First-principles data

Crystal & Space group & System & Theory & Computed bandgap [eV] & observed \\
\hline
Ni₃PtSe₆ & R3, No. 146 & - & BLYP+U & 0.00 & - \\
Ti4Ag3Hg & I4/mmm & - & DFT-HSE06 & 0.00 & - \\
ZnIrBa₂N & P4/mmm, No. 123 & uniaxially strained by +2% along [110], zero transverse strain & DFT-HSE06 & 0.00 & - \\
ordered SrScIn₀.₇₅Ga₀.₂₅ & I4mm, No. 107 & - & optPBE-vdW & 0.00 & - \\
SnNiCu & P4/nmm, No. 129 & - & DFT-HSE06 & 0.00 & - \\
LiScNiSn & F-43m & - & rVV10 & 0.39 & - \\
CaLaPdZn & Amm2 & - & DFT-PBEsol & 0.00 & - \\
ordered Ba₀.₅Sr₀.₅MoO₄ & Pm, No. 6 & - & DFT-HSE06 & 5.65 & Ba0.5Sr0.5MoO4 (alloy, I41/a): band gap 4.71 eV (nanostructure, UV-visible absorption) \\